crystal  space group  case  experiment  functional  remark  result
Cr2TeO6  P42/mnm  -  ordered moment 2.5 μB (tetragonal, for Cr, neutron diffraction)  r²SCAN+U  -  maximum atomic magnetic moment μ_max 2.40 μB; net magnetization 0.00 T; energy advantage of parallel spin alignment over the best alternative arrangement -25 meV per magnetic atom
CuMnO3  P1  -  -  r²SCAN+U  -  maximum atomic magnetic moment μ_max 2.60 μB; net magnetization 0.50 T; energy advantage of parallel spin alignment over the best alternative arrangement -65 meV per magnetic atom
Ga3N2  P3m1  -  -  DFT (r2SCAN)  -  theoretical Eg 0.00 eV
MgWN2  R3m  -  -  hybrid DFT (HSE06)  -  theoretical minimum direct band gap 2.54 eV
ScNiCuGa  F-43m  (331) facet, ISPIN = 1  -  DFT (r2SCAN)  -  surface formation energy 1.56 J m-2
NdTiTe3  Cmcm  -  -  r²SCAN+rVV10  -  calculated density 6.65 g/cm^3; energy above the convex hull of competing phases 332 meV per atom; N(EF) 0.44 per eV per atom
ScAuGe  F-43m  (111) facet  -  DFT (r2SCAN)  may be polar  surface formation energy 1.42 J m-2
orthorhombic perovskite LaVO3  -  -  volume 12.08 Å³/atom (diffraction)  hybrid DFT (HSE06)  -  volume 12.0 Å3/atom
ZrMnOs  Imma  -  -  DFT (r2SCAN)  -  maximum atomic magnetic moment μ_max 3.12 μB; net magnetization 0.00 T; abs((N_↑ − N_↓)/(N_↑ + N_↓)) at EF 0.00 %; energy advantage of parallel spin alignment over the best alternative arrangement -24 meV per magnetic atom
L12 MnPd3  Pm-3m  -  -  DFT (r2SCAN)  -  modulus of rigidity 56 GPa; E 150 GPa
Hg2SiOF6  Fd-3m  (331) facet  -  DFT (r2SCAN)  may be polar  surface formation energy 0.43 J m-2
SrTi3Ag5  Pmma  -  -  DFT (r2SCAN)  -  calculated density 7.09 g/cm^3; energy above the convex hull of competing phases 28 meV per atom; cohesive energy of the solid 3.46 eV atom⁻¹; N(EF) 0.37 per eV per atom